Compound  Space group  Theory  Magnetization M [μB per atom]  observed
ZnCoFe4O8  F-43m  hybrid DFT (HSE06)  1.21  Co0.5Zn0.5Fe2O4 (alloy, Fd-3m): saturation moment per atom = 0.8286 μB (nanostructure, 4 K, VSM to 10 T)